First-principles data

In the lab, SrS (Fm-3m) shows a volume of 27.26 Å³/atom (diffraction). When rock-salt SrS [Fm-3m] is calculated with SCAN, the atomic volume is 27.1 Å³ per atom.

In the lab, LiGaSe2 (Pna21) shows a volume of 22.98 Å³/atom (diffraction). When lithium selenogallate (LiGaSe₂) [Pna2₁] is calculated with BLYP, the atomic volume is 25.4 Å³ per atom.

Experimentally, TlS (I4/mcm) has a volume of 25.76 Å³/atom (diffraction). When tetragonal thallium monosulfide [I4/mcm] is calculated with HSE06+D3, the atomic volume is 24.9 Å³ per atom.

Experiment gives LaAlO3 (R-3c) a volume of 11.05 Å³/atom (diffraction). We ran optB86b-vdW on rhombohedral perovskite lanthanum aluminum oxide and found that its atomic volume is 10.9 Å³ per atom.